Cs3Nb2AsSe11 (Cc)
functional: HSE06 hybrid DFT
computed smallest valence-to-conduction band separation at the same k-point: 2.10 eV

AlH₃ (R3̄c)
functional: BLYP
computed smallest valence-to-conduction band separation at the same k-point: 1.49 eV
lab value: optical gap 3.72 eV (powder, UV-vis diffuse reflectance absorption edge)